| Compound | Symmetry | System | Theory | Remark | Result | measured |
|---|---|---|---|---|---|---|
| barium scandium tantalum oxide (Ba2ScTaO6) | Amm2 | - | DFT (PBE) | - | electron band mass 0.76 m0 | - |
| BaZrTe6 | Amm2 | +1.5% biaxial strain in the (001) plane | DFT (r2SCAN) | - | electronic DOS in a window of about ±0.2 eV centered on the Fermi energy 0.405 states/eV per atom | - |
| intermetallic MnFe2Ga | I4/mmm | - | DFT (PBEsol) | - | electronic DOS in a window of about ±0.4 eV centered on the Fermi energy 0.846 states/eV per atom; largest local spin magnetic moment μ_spin 2.231 μ_B | - |
| intermetallic NiAl | C2/m | +1% (010) biaxial strain | DFT (r2SCAN) | - | electronic DOS in a window of about ±0.2 eV centered on the Fermi energy 0.495 states/eV per atom; E_strain 2.043 meV per atom; avg. in-plane stress (+ = tension) 2.750 GPa | - |
| CdHgSTe | P3m1 | uniaxial [0001] strain of -1.2% | AM05 | - | E_strain 0.798 meV per atom; stress along the uniaxial loading direction (positive for tension) -0.715 GPa | - |
| intermetallic La11Co4In9 | Cmmm | - | DFT (PBE) | - | largest local spin magnetic moment μ_spin 0.000 μ_B | - |
| chromium molybdenum oxide (Cr2MoO9) | Cmmm | - | SevenNet-0 (machine-learned potential) | - | V/N 13.9 Å³ per atom | - |
| indium gallium aluminum oxide (In2GaAlO6) | Cm | uniaxial [100] strain of -2.4% | DFT (PBE) | - | first-shell In bond distance (max.) 2.394 Å; mean lateral strain ε_lat 0.853 % | - |
| cadmium tin magnesium oxide (Cd2SnMgO4) | Pmm2 | +1.6% (001) biaxial strain | DFT (PBE) | - | E_strain 2.264 meV per atom; avg. in-plane stress (+ = tension) 1.390 GPa | - |
| FeB-type TiB | - | +0.8% (001) biaxial strain | AM05 | - | electronic DOS in a window of about ±0.2 eV centered on the Fermi energy 0.502 states/eV per atom | - |
| zirconium palladium aluminum chloride (Zr2Pd3AlCl2) | I-4m2 | - | optB88-vdW | doubtful: it includes the strain energy of another functional's geometry | enthalpy of formation -0.97 eV atom⁻¹ | - |
| manganese iron germanide (Mn5FeGe2) | Amm2 | - | DFT-LDA | - | magnetic moment per atom 1.04 μB per atom | - |
| intermetallic SnAl4 | I4/mmm | - | MACE-MPA-0 (machine-learned potential) | without LO-TO splitting | highest-frequency Γ mode without LO–TO splitting 249 cm⁻¹ | - |
| yttrium aluminum oxide (YAlO3) | R3m | - | rSCAN | - | electron band mass 0.71 m0 | - |
| PbSnO2S | P4/mmm | - | SevenNet-l3i5 (machine-learned potential) | - | V/N 17.4 Å³ per atom | - |
| ZnSnN2 | P3m1 | - | DFT (r2SCAN) | doubtful: it includes the strain energy of another functional's geometry | enthalpy of formation 0.00 eV atom⁻¹ | - |
| intermetallic SrMnBi2 | I-4m2 | uniaxial [110] strain of +0.75% | DFT (r2SCAN) | - | largest local spin magnetic moment μ_spin 4.097 μ_B | SrMnBi2 (I4/mmm): ordered moment 3.75 μB (for Mn, at 10 K, by neutron diffraction, on a single crystal) |
| V2MoRu | Fm-3m | at 1.5 GPa | DFT (PBEsol) | - | V/N 13.4 Å³ per atom | - |
| intermetallic Y2Mn2In | P4/mbm | - | DFT (PBE) | - | enthalpy of formation -0.05 eV atom⁻¹ | - |
| rock-salt AlAs | - | - | PET-OMat-S (machine-learned potential) | - | G_VRH 38.80 GPa; Young's modulus E in the Hill approximation 98.94 GPa; elastic stiffness c11 148.1 GPa; elastic stiffness c12 35.82 GPa; elastic stiffness c44 30.19 GPa | AlAs (F-43m): shear modulus 44 GPa, Young's modulus 116 GPa |
| gallium scandium chloride (GaScCl6) | R3 | - | hybrid DFT (HSE06) | - | theoretical smallest valence-to-conduction band gap at the same k-point 4.809 eV | - |
| TiMo3Fe8 | P3m1 | - | DFT (r2SCAN) | - | electronic DOS in a window of about ±0.4 eV centered on the Fermi energy 1.333 states/eV per atom | - |
| zirconium sulfide (ZrS2) | - | sheet | SevenNet-l3i5 (machine-learned potential) | - | average in-plane Young's modulus of the sheet 61.70 N/m | - |
| ReMoS2Te2 | P3m1 | - | optB88-vdW | - | V/N 21.6 Å³ per atom | - |